monoclinic MgCd2Fe3O8 in C2/m, double counting: following, kelvin: 600; PBEsol+DMFT at 600 K; magnetic-ion share of the DOS at whichever edge of that gap has the smaller share 8 %
trigonal CsTlBe2V2O8 in P-3m1; r2SCAN+rVV10; mean atomic volume 14.2 Å³ per atom
Mn3FeGaS6 in P3m1; r2SCAN meta-GGA; formation enthalpy -0.89 eV per atom
tetragonal K3Mn2P2F in P4/nmm; r2SCAN meta-GGA; maximum magnetic moment on an individual atom 3.85 μ_B; saturation magnetic polarisation J_s 0.00 T; energy by which FM order is favored over the best competing order -493 meV per magnetic atom
monoclinic TlAgSe in P21/m; optB86b-vdW; ρ 8.28 g/cm3; E_compound − E_competing phases 54 meV per atom; vs expt.: TlAgSe (TiNiSi type, Pnma): density = 8.93 g/cm³ (X-ray diffraction)
tetragonal sodium tetrathiostannate in P-421c; HSE06 hybrid DFT; calculated minimum direct energy gap 3.21 eV
rhombohedral TiVO3 in R3c; r2SCAN+rVV10; ρ 4.81 g/cm3; E_compound − E_competing phases -32 meV per atom; crystal binding energy relative to isolated atoms 6.72 eV per atom
K2NaSbS3 in Cc; r2SCAN meta-GGA; mean atomic volume 28.2 Å³ per atom
tetragonal Nd3W2N6 in I4/mmm; r2SCAN meta-GGA; mean atomic volume 14.0 Å³ per atom
monoclinic CuNiO(SO4) in C2/c; r2SCAN+U; calculated band-gap energy 1.35 eV
monoclinic U2O3Cl4 in P2/m; r2SCAN+rVV10; maximum magnetic moment on an individual atom 0.89 μ_B; saturation magnetic polarisation J_s 0.00 T; energy by which FM order is favored over the best competing order -12 meV per magnetic atom
rhombohedral silver bismuth sulfide in R-3m; r2SCAN meta-GGA; ρ 7.11 g/cm3; E_compound − E_competing phases 10 meV per atom; crystal binding energy relative to isolated atoms 3.08 eV per atom; vs expt.: AgBiS2 (matildite, P-3m1): density = 6.99 g/cm³ (calculated from cell, X-ray)
orthorhombic ordered MnCoGe0.5Si0.5 in Pmc21; r2SCAN meta-GGA; formation enthalpy -0.34 eV per atom
hexagonal CaMg2AlN3 in P63/mmc; r2SCAN meta-GGA; ρ 3.05 g/cm3; E_compound − E_competing phases 138 meV per atom; crystal binding energy relative to isolated atoms 4.39 eV per atom
trigonal PbGe2O6 in P-31m; AFQMC on cohesion (against r2SCAN); cohesive energy correction ΔE_coh from AFQMC 0.08 eV per atom
monoclinic lithium manganese oxide in P2/m; r2SCAN+U; ρ 3.96 g/cm3; vs expt.: LiMn2O4 (spinel, Fd-3m): density = 4.28 g/cm³
tetragonal Rb2NaGdCl6 in I4/m; r2SCAN meta-GGA; calculated minimum direct energy gap 4.44 eV
LiCuF4 in P21/c; r2SCAN meta-GGA; mean atomic volume 11.0 Å³ per atom
tetragonal ordered Li4Sn0.5Si0.5 in I41/a; r2SCAN meta-GGA; formation enthalpy -0.30 eV per atom
β-yttrium fluorosulfide; HSE06 hybrid DFT; mean atomic volume 19.8 Å³ per atom; vs expt.: volume = 19.88 Å³/atom (diffraction)
Li2MgSnS4 in Pmn21; r2SCAN+rVV10; ρ 2.70 g/cm3; E_compound − E_competing phases 6 meV per atom; crystal binding energy relative to isolated atoms 3.82 eV per atom
tetragonal LaYSi4 in I-4m2; r2SCAN meta-GGA; mean atomic volume 20.6 Å³ per atom
orthorhombic CuMnI3 in C2221; r2SCAN+rVV10; maximum magnetic moment on an individual atom 4.38 μ_B; saturation magnetic polarisation J_s 0.00 T; energy by which FM order is favored over the best competing order -34.7 meV per magnetic atom
monoclinic AgAlP2Se6 in C2; r2SCAN+D4; net magnetization 0.00 μB per atom